First-principles data

We ran hybrid DFT (HSE06) on an atomically thin sheet of BiAsSe2Te and found that its calculated E_gap is 1.3 eV.
In experiments on GaP (F-43m), the band gap is 2.26 eV (zinc blende, indirect). We ran DFT (PBEsol) on gallium(III) phosphide (GaP) and found that its calculated E_gap is 1.5 eV.
In the lab, ZnS (P63mc) shows a band gap of 3.85 eV (4H). When 4H-zinc(II) sulfide is calculated with hybrid DFT (HSE06), the calculated E_gap is 3.3 eV.
When cubic lead titanium oxide (space group Pm-3m) (under 8 GPa) is calculated with DFT (r2SCAN), the calculated E_gap is 1.9 eV.
When In5P4As (space group Imm2) (+3% uniaxial strain along [010]) is calculated with DFT (PBE) (remark: doubtful: the gap is so narrow that the bands may be crossed or inverted), the calculated E_gap is 0.1 eV.
When MnRh2O4 (space group Fd-3m) (+2.4% biaxial strain in the (001) plane) is calculated with PW91, the calculated E_gap is 0.6 eV.
When HfZrTi2S8 (space group Amm2) is calculated with HSE03, the calculated E_gap is 0.8 eV.
When La2AgZnSb4 (space group P-4m2) (-1% biaxial strain in the (001) plane) is calculated with DFT (PBE), the calculated E_gap is 0.0 eV.
We ran DFT (PBEsol) on half-Heusler TiPtGe ((111) plane strained biaxially by +1%) and found that its calculated E_gap is 0.8 eV.
In experiments on unstrained PbFCl (P4/nmm), the band gap is 5.2 eV (single crystal, reflection spectroscopy). We ran DFT (PBEsol) on PbFCl (space group P63/mmc) (+1% uniaxial strain along [0001], other dimensions held) and found that its calculated E_gap is 3.3 eV.
When InB2As3 (space group Fmm2) is calculated with HSEsol, the calculated E_gap is 0.0 eV.
When HfPtSi (space group F-43m) (under 16 GPa) is calculated with PBE0, the calculated E_gap is 2.6 eV.
When Fe2CoPd (space group P4/mmm) ((001) plane strained biaxially by -1.5%) is calculated with DFT (PBEsol), the calculated E_gap is 0.0 eV.
We ran PBE+D3(BJ) on NaCuB2Te4 (space group I422) and found that its calculated E_gap is 0.0 eV.
We ran DFT (PBE) on Hf3Zr2TiN6 (space group Cm) (+1% uniaxial deformation along [100], cell otherwise fixed) and found that its calculated E_gap is 0.0 eV.
We ran hybrid DFT (HSE06) on YGa2AlO6 (space group Cm) and found that its calculated E_gap is 4.8 eV.
As measured, unstrained Ge2SSe (alloy, Pnma) has a band gap of 1.28 eV (optical absorption). When Ge2SSe (space group Pmn21) ([100], [001] shear strain component = +3.6%) is calculated with DFT (LDA), the calculated E_gap is 0.8 eV.
We ran AM05 on AgSn2 (space group P6/mmm) and found that its calculated E_gap is 0.0 eV.
Experiment gives unstrained LaFe4P12 (Im-3) a band gap of 0 eV (a metal, no gap). When LaFe4P12 (space group Im-3) ((001) plane strained biaxially by +1%) is calculated with DFT (PBE), the calculated E_gap is 0.0 eV.
We ran HSE06+D3(BJ)-ATM on HgZn3S3Te (space group Cm) (+1.5% uniaxial deformation along [001], cell otherwise fixed) and found that its calculated E_gap is 0.9 eV.
Experimentally, unstrained NiMn (L1_0, P4/mmm) has a band gap of 0 eV (a metal, no gap). When NiMn (space group R-3m) ((0001) plane strained biaxially by +3%) is calculated with PW91, the calculated E_gap is 0.0 eV.
We ran GW (G0W0@PBE) on SnSi5C6 (space group Cm) (-3% biaxial strain in the (001) plane) and found that its calculated E_gap is 2.0 eV.
We ran DFT (PBEsol) on SnSiGe2 (space group R3m) ((0001) plane strained biaxially by +1.6%) and found that its calculated E_gap is 0.0 eV.
Measurements on unstrained BeTe (F-43m) find a band gap of 2.8 eV (indirect). We ran HSEsol on wurtzite beryllium telluride ((0001) plane strained biaxially by -0.75%) and found that its calculated E_gap is 2.9 eV.
We ran LAK on Sc2AlN3 (space group P-3m1) and found that its calculated E_gap is 1.0 eV.
We ran hybrid DFT (HSE06) on cadmium pyroborate (Cd2B2O5) (space group P-1) ((010) plane strained biaxially by +1.5%) and found that its calculated E_gap is 4.0 eV.
We ran HSE06@PBE on W4SSe6Te (space group Cm) and found that its calculated E_gap is 1.3 eV.
When InGaAl2Se6 (space group Pm) is calculated with PBE+D3(BJ), the calculated E_gap is 0.9 eV.
Measurements on CdTe (zincblende, F-43m) find a band gap of 1.43 eV (298 K). When CdTe (space group P6222) is calculated with PBE0@PBE, the calculated E_gap is 1.5 eV.
When double perovskite La2CrFeO6 (space group R-3) (ε_[0001] = -3%, uniaxial) is calculated with DFT (PBE) (remark: not the ground state), the calculated E_gap is 0.0 eV.
We ran WC on KCu2TaSe4 (space group Ama2) (+2% biaxial strain parallel to (010), zero out-of-plane strain) and found that its calculated E_gap is 1.8 eV.
We ran WC on Pd5NiTe6 (space group P-3m1) and found that its calculated E_gap is 0.0 eV.